First-principles data

Cl1 P1 Si1 in P1
functional: HSE06@PBE
theoretical smallest direct gap: 1.493 eV

orthorhombic SiS2 in Ibam, at 2 GPa
functional: PBE+D3(BJ)
cell volume per atom: 21 Å3/atom
experimental value: SiS2 (Ibam) at ambient pressure: volume = 24.65 Å³/atom (diffraction)

Al5 Co2 Cu1 Mn1 Pt1 in Pm
functional: PET-OMat-S (machine-learned potential)
bulk modulus B: 135 GPa

Hf1 N3 Nb1 Zr1 in P3m1
functional: PET-OMat-S (machine-learned potential)
VRH shear modulus G: 121.0 GPa
VRH-averaged elastic modulus E: 313.3 GPa
c11: 401.6 GPa
c12: 157.4 GPa
c13: 203.1 GPa
c33: 363.6 GPa

Co1 Pd1 Si2 in P21/m, +2.25% strain applied along the [100] axis
functional: PBE
maximum first-shell bond length around silicon: 2.597 Å
average strain perpendicular to the loading direction: -0.901 %

titanium orthosilicate in Pnc2, -1% (001) biaxial strain
functional: PBE
maximum first-shell bond length around silicon: 1.902 Å
out-of-plane strain normal to (001): 0.868 %

Al1 N4 Sc3 in Cmmm
functional: r2SCAN
cell volume per atom: 11 Å3/atom

yttrium orthoniobate in Pmc21
functional: MACE-MPA-0 (machine-learned potential)
remark: without LO-TO splitting
highest optical phonon frequency at Γ: 720 cm^-1
experimental value: YNbO4 (M fergusonite (monoclinic), C2/c): highest zone-centre phonon = 815 cm⁻¹ (powder, Raman-active modes only, Raman spectroscopy)

Sn2GeTe3 in P-3m1
functional: PBEsol
cell volume per atom: 29 Å3/atom

Ge1 Sc4 Sn1 Te8 in C222, +3% biaxial strain parallel to (001), zero out-of-plane strain
functional: PBE
remark: doubtful
energy difference ΔE with respect to the unstrained lattice: 15.61 meV atom⁻¹

Li3SnC2 in Imm2
functional: PET-MAD-S 1.6 (machine-learned potential)
cell volume per atom: 17 Å3/atom

Ge3 Si5 in Pmm2, +1.5% (001) biaxial strain
functional: SevenNet-0 (machine-learned potential)
remark: without LO-TO splitting
highest optical phonon frequency at Γ: 376 cm^-1

CaBaZr2O6 in Amm2
functional: SevenNet-l3i5 (machine-learned potential)
lowest q = 0 optical phonon frequency ν_opt (minus sign if imaginary): -41.10 cm^-1

Ge1 S1 Se1, atomically thin sheet
functional: WC
remark: doubtful
electron work function: 5.9 eV

Mo4 Se5 Te3 in P3m1
functional: PBE+D3(BJ)
theoretical bandgap: 0.3 eV

Zn4GeSiO8 in P3m1
functional: PBE
theoretical bandgap: 1.8 eV

I6 K4 Pb1 in Pbam, +2% strain applied along the [001] axis
functional: SevenNet-l3i5 (machine-learned potential)
cell volume per atom: 45 Å3/atom

Mo1 Se6 W1 in P4mm
functional: PBEsol
remark: doubtful
N(E) within ~0.2 eV of E_F: 0.333 states/eV per atom

Cr1 Ga4 in Im-3m
functional: r2SCAN
N(E) within ~0.4 eV of E_F: 0.125 states/eV per atom

Al1 B1 P2 in P-4m2
functional: PBE
VRH shear modulus G: 75.72 GPa
VRH-averaged elastic modulus E: 184.7 GPa
c11: 216.2 GPa
c12: 29.17 GPa
c13: 68.52 GPa

Ge1 Mg1 O7 Si2 in C2
functional: PBE
cell volume per atom: 11 Å3/atom

Zr3Cu4Ge2 in P-62m, +2% uniaxial strain along [1-100]
functional: PBEsol
unit-cell parameter a: 6.458 Å
length of lattice vector c: 3.940 Å
crystallographic density D_x: 7.943 g/cc
mean nearest-neighbour (NN) spacing: 2.526 Å
smallest first-neighbour distance of germanium: 2.476 Å
maximum first-shell bond length around germanium: 2.777 Å

Hf1 Pt1 S2 Se2 in P2/m
functional: PBE+D3(BJ)
remark: doubtful
electron effective mass: 0.44 m0

O8 Si3 Zr1 in C2
functional: PBEsol
remark: doubtful
hole conductivity effective mass (directional harmonic mean): 2.250 m0